Simulation summary

Crystal & Space group & Case & Method & Remark & Result & experiment \\
\hline
Y$_{2}$Lu$_{5}$GaN$_{8}$ & P4/mmm & - & PBEsol & - & heat of formation -1.62 eV atom⁻¹ & - \\
TaSe2 & - & sheet, +2% uniaxial strain in its plane, at right angles to a shortest lattice vector, other dimensions held & PET-MAD-S 1.6 (machine-learned potential) & - & strain energy 3.276 meV/atom; 2D uniaxial stress σ (positive in tension) 1.495 N/m & - \\
Ba$_{2}$LaTaO$_{6}$ & R$\bar{3}$ & - & r2SCAN & doubtful: the cell is unstable against strain in DFT & elastic constant C$_{11}$ 163.1 GPa; elastic constant C$_{12}$ 157.2 GPa; elastic constant C$_{13}$ 92.64 GPa; elastic constant C$_{33}$ 179.8 GPa; elastic constant C$_{44}$ -5.75 GPa & - \\
Li$_{2}$Se & Fm$\bar{3}$m & under 4 GPa & PBEsol & - & unit cell dimension a 5.767 Å; ρ 3.216 g cm⁻³; avg. NN distance r$_{NN}$ 2.497 Å; mean bond length between the Se site and its 8 nearest neighbours 2.497 Å & Li2Se (antifluorite, Fm-3m) at ambient pressure: a = 6.002 Å; Li2Se (fluorite, Fm-3m) at ambient pressure: density = 2.83 g/cm³ (X-ray) \\
LaF3 & Pnma & +1% uniaxial strain along [100], other dimensions held & PBE & - & theoretical direct band gap 6.155 eV & unstrained LaF3 (P-3c1): band gap = 10.0 eV (approximate) \\
Ga$_{5}$AlN$_{6}$ & P3m1 & +0.8% (0001) biaxial strain & PBEsol & - & ε$_{zz}$ (z normal to the (0001) plane) -0.390 % & - \\
alpha-Si$_{3}$N$_{4}$ & - & -2.4% axial strain in the [0001] direction & PET-OMat-S+D3(BJ) (machine-learned potential) & - & strain energy 7.516 meV/atom; uniaxial stress (+ tensile, − compressive) -9.581 GPa & - \\
InGaN2 & Pmn21 & -1% biaxial strain in the (001) plane & PBE & - & electron effective mass m* 0.06 m_e & - \\
M'-YTaO4 & P2/c & +2% uniaxial strain along [010] & PBE & - & strain energy 1.181 meV/atom; uniaxial stress (+ tensile, − compressive) 1.622 GPa & - \\
GaBNP & P3m1 & - & MACE-MPA-0 (machine-learned potential) & without LO-TO splitting & top zone-centre optical mode 594 cm^-1 & - \\
Cd3 S1 Se1 Te1 & #156 & - & PBEsol & - & lowest zone-centre optic mode frequency (negative when imaginary) 26.61 cm^-1 & - \\
FeCoPd$_{2}$ & Cmmm & - & PBE & - & mean atomic volume 13.6 Å³/atom & - \\
GeSc4Te7 & P-3m1 & - & r2SCAN & - & theoretical energy band gap 0.63 eV & - \\
HgTe & F$\bar{4}$3m & - & PBEsol & - & mean atomic volume 34.7 Å³/atom & volume = 33.85 Å³/atom (diffraction) \\
Ruddlesden-Popper Sr$_{2}$TiO$_{4}$ & - & under 2 GPa & r2SCAN & - & theoretical direct band gap 2.625 eV & - \\
TiPt$_{3}$S$_{4}$Se$_{4}$ & P2/m & - & rVV10 & - & heat of formation -0.55 eV atom⁻¹ & - \\
HfGeO4 & I41/a & +0.75% uniaxial strain along [110] & PBE & - & strain energy 0.473 meV/atom; uniaxial stress (+ tensile, − compressive) 1.975 GPa & - \\
ordered Cd$_{0.5}$Hg$_{0.5}$Se & R3m & - & PET-OMat-S (machine-learned potential) & - & heat of formation -0.41 eV atom⁻¹ & - \\
SrTiO3 & P4mm & - & rigid-ion Morse (force field) & doubtful & mean atomic volume 12.1 Å³/atom & SrTiO3 (Pm-3m): volume = 11.91 Å³/atom (diffraction) \\
cubic BaF$_{2}$ & - & - & PBE & - & unit cell dimension a 6.272 Å; ρ 4.720 g cm⁻³; avg. NN distance r$_{NN}$ 2.716 Å & a = 6.2 Å (fluorite type), density = 4.83 g/cm³ (293 K) \\
Nb3GeO8 & P4/mmm & - & PBE+U & doubtful & DOS near E$_{F}$ (about ±0.4 eV) 0.383 states/eV per atom & - \\
ordered AlP$_{0.5}$As$_{0.5}$ & R3m & ε$_{biax}$ = +2.4% in the (0001) plane, all other strains zero & PBE & - & strain energy 14.05 meV/atom; average of the two in-plane principal stresses (tension taken as positive) 4.000 GPa & - \\
InGa$_{2}$N$_{3}$ & P3m1 & +2.4% axial strain in the [1$\bar{1}$00] direction & PBEsol & - & mean strain normal to the load axis -0.620 % & - \\
WO3 & P4/nmm & +1.6% biaxial strain in the (001) plane & PET-MAD-S 1.6 (machine-learned potential) & - & mean atomic volume 14.1 Å³/atom & unstrained WO3 (P4/nmm): volume = 13.83 Å³/atom (diffraction) \\
Cu$_{6}$RuPdN$_{2}$ & P4/mmm & - & SevenNet-l3i5 (machine-learned potential) & - & B$_{0}$ 192 GPa & - \\
TiNb$_{3}$Co$_{8}$ & P$\bar{4}$m2 & - & MACE-MPA-0 (machine-learned potential) & - & elastic constant C$_{44}$ 74.66 GPa & - \\
Ag2In2Sn & Cm & - & PBEsol & - & heat of formation 0.03 eV atom⁻¹ & - \\
YScGa$_{2}$O$_{6}$ & R3 & - & LDA & - & theoretical energy band gap 3.41 eV & - \\
BaCaTi$_{2}$O$_{6}$ & P4/mmm & ε$_{biax}$ = +1.5% in the (001) plane, all other strains zero & PBEsol & - & strain energy 7.150 meV/atom; average of the two in-plane principal stresses (tension taken as positive) 6.156 GPa & - \\
Pb$_{2}$HfZrO$_{6}$ & P4/mmm & - & HSE06 & - & theoretical energy band gap 3.49 eV & - \\
PtPdSe2S2 & P21 & - & LDA & doubtful: it relaxed to a cell whose proportions differ from the given one's by over 8% & mean atomic volume 18.9 Å³/atom & - \\
GaAl$_{2}$ & I4/mmm & under 5 GPa & PBEsol & without LO-TO splitting & top zone-centre optical mode 311 cm^-1 & - \\